Simulation summary

Bi2Sb in C2/m, -1% uniaxial strain along [001] by rev-vdW-DF2 (remark: doubtful) => density of states within about 0.2 eV of the Fermi level 0.095 states/eV per atom
Y3NiB5C2 in Cmcm by DFT (PBE) => volume 11.1 Å³/atom
KCoF3 in P4/mmm, -1% uniaxial strain along [100] by SevenNet-l3i5 (machine-learned potential) => energy relative to the unstrained cell 0.435 meV/atom, uniaxial stress, positive in tension -1.031 GPa
Sb4S3Se3, nanosheet, +1% biaxial strain in its plane by DFT (r2SCAN) (remark: doubtful) => ionization energy 5.79 eV
Zr3MoN4 in Cmmm, on the lattice of Ti3MoN4 by DFT (PBE) => calculated band gap 0.00 eV
SiGe3 in P-4m2, +3.6% biaxial strain in the (001) plane by DFT (LDA) => lowest optical phonon at the zone centre (negative if imaginary) 91.31 cm⁻¹
aluminum vanadate in P-421m, at 8 GPa by PBE0 => calculated smallest direct gap 2.974 eV
InAl2 in P-3m1 by PET-MAD-S 1.6 (machine-learned potential) => elastic constant C44 7.92 GPa, Poisson's ratio (Hill average) 0.418
nickel(II) sulfide in F-43m by DFT (PBE) => volume 16.1 Å³/atom; vs measured: NiS (R3m): volume 13.96 Å³/atom (diffraction)
Au4NCl in I-4m2, at 4 GPa by DFT (LDA) => volume 17.0 Å³/atom
Nb4CN3 in Pmn21 by DFT (PBE) => density 8.160 g/cm³, mean distance to the nearest neighbour 2.203 Å, lattice constant a 3.013 Å, lattice constant b 11.03 Å, lattice constant c 5.212 Å
zinc tin nitride in P-6m2, +2% uniaxial strain along [1-100] by PET-MAD-S 1.6 (machine-learned potential) => volume 12.9 Å³/atom
δ-tungsten mononitride, +1.2% biaxial strain in the (0001) plane by optB88-vdW => volume 10.5 Å³/atom; vs measured: unstrained WN (P-6m2): volume 10.23 Å³/atom (diffraction)
Pd5CoGeSi2 in Amm2 by DFT (PBE) => volume 14.3 Å³/atom
double perovskite BYNO, +1.5% biaxial strain in the (110) plane by SevenNet-0 (machine-learned potential) => energy relative to the unstrained cell 5.039 meV/atom, mean in-plane stress, positive in tension 3.336 GPa
VPtSe4 in C2/m, -1.6% biaxial strain in the (100) plane by PBE+D3(BJ) => lattice constant a 12.51 Å, lattice constant b 3.498 Å, lattice constant c 6.198 Å, density 7.901 g/cm³, mean distance to the nearest neighbour 2.500 Å, shortest distance from V to its first shell of neighbours 2.495 Å
wurtzite mercury telluride in P63mc by DFT (LDA) (remark: doubtful) => shear modulus (Hill average) 13.64 GPa, Young's modulus (Hill average) 37.29 GPa, elastic constant C11 65.38 GPa, elastic constant C12 41.87 GPa, elastic constant C13 31.14 GPa, elastic constant C33 80.20 GPa; vs measured: HgTe (F-43m): shear modulus 14.7 GPa, Young's modulus 39.4 GPa (290 K, Hill average from single-crystal stiffnesses)
BaSrHfSnO6 in F-43m by DFT (LDA) => mean electron effective mass 0.36 m_e
MgZn2O3 in Cm by DFT (r2SCAN) (remark: doubtful: it includes the strain energy of another functional's geometry) => formation energy -2.08 eV/atom
zinc sulfate in F-43m, at 3 GPa by SevenNet-l3i5 (machine-learned potential) => volume 19.4 Å³/atom; vs measured: ZnSO4 (Pnma) at ambient pressure: volume 11.48 Å³/atom (diffraction)
MgGeSb2 in Pna21, +1% biaxial strain in the (001) plane by DFT (PBEsol) => hole mass (harmonic mean over directions) 0.094 m_e, energy relative to the unstrained cell 1.541 meV/atom, mean in-plane stress, positive in tension 0.808 GPa
C15 MgZn2 by WC => density of states within about 0.2 eV of the Fermi level 0.239 states/eV per atom
CuAu-ordered AlInAs2 in P-4m2 by DFT (PBEsol) => volume 25.4 Å³/atom
NiSi2 in Fm-3m by DFT (PBE) => density 4.727 g/cm³, mean distance to the nearest neighbour 2.358 Å, lattice constant a 5.445 Å, mean distance from the Ni site to its 8 nearest neighbours 2.358 Å; vs measured: density 4.83 g/cm³ (cubic, 298 K), a = 5.395 Å (fluorite)
BiSb3Te6, nanosheet by DFT (LDA) => electron affinity 3.92 eV
Hf2SSe2Te in Cm, +1.2% uniaxial strain along [001] by PBE+D3(BJ) (remark: doubtful) => density of states within about 0.4 eV of the Fermi level 0.149 states/eV per atom
HfZrGe2O8 in Pmmm, +2% biaxial strain in the (001) plane by DFT (r2SCAN) => mean electron effective mass 0.26 m_e
Pd3Co3Sn2 in R-3m by DFT (PBE) => density of states within about 0.2 eV of the Fermi level 0.993 states/eV per atom, spin polarisation near the Fermi level -58.55 %, largest spin moment on one atom 1.705 μB
Hf2SnGeO8 in Immm, +1.2% uniaxial strain along [100] by DFT (PBEsol) => calculated smallest direct gap 1.918 eV
Sn5Ge3O8 in Imm2, +0.75% biaxial strain in the (001) plane by rVV10 (remark: doubtful) => hole mass (harmonic mean over directions) 1.558 m_e
Pb2TiSnO6 in Pmm2, +1.5% biaxial strain in the (010) plane, other dimensions held by r2SCAN0 => calculated smallest direct gap 3.968 eV
Ge5C in P-62m by PET-MAD-S 1.6 (machine-learned potential) => volume 18.6 Å³/atom